Calculated properties

* wurtzite MgS [P63mc]: r²SCAN+rVV10 Debye average elastic wave velocity (v$_{m}$) 3.52 km/s, fastest elastic wave speed in any crystal direction 6.62 km/s, minimum sound velocity over all directions 3.06 km/s, characteristic acoustic impedance of the polycrystalline material 13.5 MRayl, κ$_{min}$ (Cahill, 300 K) 0.79 W/m-K
* α-Al$_{2}$O$_{3}$ [R-3c]: r²SCAN cell volume per atom 8 Å³ per atom [measured: volume 8.50 Å³/atom (diffraction)]
* Ca$_{2}$Al$_{3}$Zr$_{14}$N$_{19}$ [R3m]: r²SCAN width of the photon-energy interval showing hyperbolic behaviour 0.00 eV, C* (CIE L*C*h) 25, lightness L* 78, redness (a*) -3, CIELAB yellow-blue coordinate b* 25, lowest plasma energy ħω_p over all polarisations 0.05 eV
* ZnInSbTe [Cc]: evGW0 from r²SCAN lowest direct quasiparticle bandgap at the evGW₀ level 1.19 eV